DFT results

Formula & Space group & Case & Method & Remark & Result & expt. \\
\hline
triclinic O₁₁Ta₂Y₄ & P1̄ & - & r2SCAN & doubtful & directional harmonic mean hole mass ⟨1/mh*⟩⁻¹ 3.705 m_e & - \\
tetragonal RhV₇ & I4/mmm & biaxial ε∥ = -1%, (001) plane & MACE-MPA-0 (machine-learned potential) & - & atomic volume 13 Å³ per atom & - \\
monoclinic Cd₂K₂SrTe₄ & C2/m & biaxial ε∥ = -2.4%, (010) plane & r2SCAN & doubtful & directional harmonic mean hole mass ⟨1/mh*⟩⁻¹ 0.642 m_e & - \\
monoclinic BiCsKLaTe₄ & P2/m & - & PET-OMat-S+D3(BJ) (machine-learned potential) & - & formation enthalpy -1.0 eV atom⁻¹ & - \\
rhombohedral Br₆PtSr & R3̄ & using the SrNiBr₆ cell parameters & HSE06 & - & computed band gap 2.5 eV & - \\
tetragonal B₂La₂N₂NiRh & P4̄m2 & - & PET-OMat-S (machine-learned potential) & - & Hill shear modulus 66.90 GPa; isotropic Young's modulus in the Voigt–Reuss–Hill (VRH) scheme 175.4 GPa; elastic constant C11 206.8 GPa; elastic constant C12 134.5 GPa; elastic constant C13 115.4 GPa; elastic constant C33 247.9 GPa & - \\
orthorhombic Al₅Sc₃ & Cmmm & - & PET-OMAD-S (machine-learned potential) & - & compression modulus 66 GPa & - \\
orthorhombic AlAsIn₃P₃ & Pmm2 & - & LDA & doubtful: it includes the strain energy of another functional's geometry & formation enthalpy -0.3 eV atom⁻¹ & - \\
monoclinic Bi₂O₄Sr & C2/m & biaxial ε∥ = -3%, (100) plane & HSE06+D3 & - & computed band gap 3.9 eV & - \\
trigonal Mn₂Se₆Ti & P3̄m1 & 1 GPa & rev-vdW-DF2 & - & density of electronic states g(E) within roughly 0.2 eV on either side of the Fermi level 0.503 states/eV per atom; electron spin polarization in an energy window around EF -29.29 %; highest spin magnetic moment among all atomic sites 2.768 μ_B & - \\
triclinic C₂₀H₂₀F₆O₄PS₁₂ & P1̄ & 0.5 GPa & r2SCAN & - & density of electronic states g(E) within roughly 0.4 eV on either side of the Fermi level 0.066 states/eV per atom & - \\
Mg2RuH6 & Fm-3m & -1% uniaxial strain along [111] & HSE06 & - & computed band gap 4.6 eV & - \\
hexagonal CoKO₂ & P6₃/mmc & - & DSH & - & computed minimum vertical band gap 5.873 eV & - \\
tetragonal AgCuPS₄ & I4̄ & - & MACE-MPA-0 (machine-learned potential) & - & frequency of the lowest Γ-point optical mode (negative values denote imaginary frequencies) 49.49 cm-1 & - \\
Ge3Sn8C & P3m1 & - & v2-sregTM & - & density of electronic states g(E) within roughly 0.4 eV on either side of the Fermi level 0.163 states/eV per atom & - \\
orthorhombic Ge₆PdY₂ & Amm2 & - & r2SCAN & - & formation enthalpy -0.5 eV atom⁻¹ & - \\
tetragonal CrCu₂Se₄ & I4̄2m & +1% [001] uniaxial strain & HSE06 & - & computed minimum vertical band gap 1.035 eV & - \\
1T-S₂Ta & P3̄m1 & +1% [112̄0] uniaxial strain & rev-vdW-DF2 & - & atomic volume 19 Å³ per atom & unstrained S2Ta (Fmm2): volume 35.06 Å³/atom (diffraction) \\
tetragonal C₅TaV₄ & I4/m & - & MS0 & - & density of electronic states g(E) within roughly 0.2 eV on either side of the Fermi level 0.525 states/eV per atom & - \\
orthorhombic Al₃Au₅ & Cmmm & - & TM & - & density of electronic states g(E) within roughly 0.2 eV on either side of the Fermi level 0.224 states/eV per atom & - \\
tetragonal AgCo & P4/nmm & - & PBEsol & - & theoretical density 10.17 g cm⁻³; nearest-neighbor distance averaged over all atoms 2.528 Å; lattice parameter along the a axis 2.731 Å; lattice constant c 7.308 Å; average distance from the Ag site to its 12 nearest neighbors 2.784 Å & - \\
tetragonal O₄SnSr₂ & P4₂/ncm & +1% [001] uniaxial strain & rigid-ion Morse (force field) & doubtful & ΔE vs. the undeformed cell 0.762 meV per atom; σ (uniaxial, tension positive) 1.616 GPa & - \\
tetragonal AgCr₂O₈Sc & I4̄m2 & 12 GPa & HSE06 & - & lattice parameter along the a axis 6.784 Å; lattice constant c 5.955 Å; theoretical density 4.662 g cm⁻³; nearest-neighbor distance averaged over all atoms 1.713 Å; minimum first-shell coordination distance d_min of Cr 1.622 Å; maximum distance from Cr to its first-shell neighbors 1.624 Å & - \\
orthorhombic Au₈Nb₃Ta & Immm & - & r2SCAN+SOC & - & density of electronic states g(E) within roughly 0.4 eV on either side of the Fermi level 0.324 states/eV per atom & - \\